First-principles data

* Li2CrO3 (C2/m): r2SCAN+U net magnetization 0.00 Bohr magnetons per atom
* MoSb2O6 (Fmm2): r2SCAN+D4 ρ 5.68 g cm⁻³, decomposition energy (negative if stable) 9 meV/atom
* GdAu2 (Imma): r2SCAN meta-GGA shear elastic modulus 16 GPa, Young's modulus E 47 GPa
* CaHfN<sub>2</sub> (#166): HSE06 hybrid DFT calculated E<sub>g</sub> 1.44 eV
* Mg<sub>3</sub>WN<sub>4</sub> (#63): r2SCAN meta-GGA atomic volume 13.4 Å³/atom
* Na3NiCo2O6 (C2/m): r2SCAN meta-GGA atomic volume 9.4 Å³/atom
* NaCaCrF<sub>6</sub> (#149): r2SCAN+U ρ 3.17 g cm⁻³, decomposition energy (negative if stable) 7 meV/atom
* Ra3In2O5Cl2 (I4/mmm): r2SCAN+rVV10 net magnetization 0.00 Bohr magnetons per atom
* Cs<sub>2</sub>HfZr<sub>3</sub>O<sub>9</sub> (#160): r2SCAN meta-GGA net magnetization 0.00 Bohr magnetons per atom
* YCo<sub>2</sub>RhSi<sub>2</sub> (#74): r2SCAN meta-GGA calculated E<sub>g</sub> 0.00 eV
* Li<sub>2</sub>GeF<sub>6</sub> (#162): r2SCAN+rVV10 net magnetization 0.00 Bohr magnetons per atom
* CaMoF<sub>5</sub> (#15): GGA-PBE atomic volume 16.2 Å³/atom
* CdAuI3 (Fddd): GGA-PBE atomic volume 111.7 Å³/atom
* BaCa<sub>2</sub> (#164): r2SCAN+rVV10 (remark: the magnetic order is undecided) largest atom-resolved magnetic moment 0.15 Bohr magnetons, μ_0M_s 0.02 T, magnitude of the spin polarisation of the Fermi-level density of states 16 %, FM stabilisation energy against the most favourable competing order 4 meV per magnetic atom
* Sn2SbSe2I3 (Cmc21): r2SCAN+rVV10 E<sub>f</sub> -0.44 eV atom⁻¹
* Cr<sub>3</sub>WO<sub>6</sub> (#146): HSE06 hybrid DFT calculated E<sub>g</sub> 1.75 eV
* NbSeSCl<sub>2</sub> (#12): r2SCAN+rVV10 E<sub>f</sub> -1.22 eV atom⁻¹
* dolomite-type BaTi(BO<sub>3</sub>)<sub>2</sub> (#148): r2SCANh atomic volume 12.0 Å³/atom [measured: volume = 11.92 Å³/atom (diffraction)]
* K<sub>2</sub>B<sub>3</sub>H<sub>11</sub> (#8): GGA-PBE net magnetization 0.00 Bohr magnetons per atom
* Ti<sub>3</sub>Sn<sub>2</sub> (#166): r2SCAN meta-GGA ρ 5.97 g cm⁻³, decomposition energy (negative if stable) 123 meV/atom, energy of cohesion 4.38 eV atom⁻¹, D(E<sub>F</sub>) 0.54 per eV per atom
* CsTcCl<sub>5</sub> (#59): r2SCAN+rVV10 atomic volume 27.1 Å³/atom
* YMn6Au3 (P4/mmm): r2SCAN meta-GGA largest atom-resolved magnetic moment 4.07 Bohr magnetons, μ_0M_s 0.00 T, magnitude of the spin polarisation of the Fermi-level density of states 0.0 %, FM stabilisation energy against the most favourable competing order -220 meV per magnetic atom
* Hg<sub>2</sub>PtI<sub>6</sub> (#2): vdW-DF3-opt2 E<sub>f</sub> -0.14 eV atom⁻¹
* spinel MnFe2O4 (Fd-3m): r2SCAN+U+rVV10 net magnetization 0.71 Bohr magnetons per atom [measured: saturation moment per atom = 0.714 μB (extrapolated to 0 K)]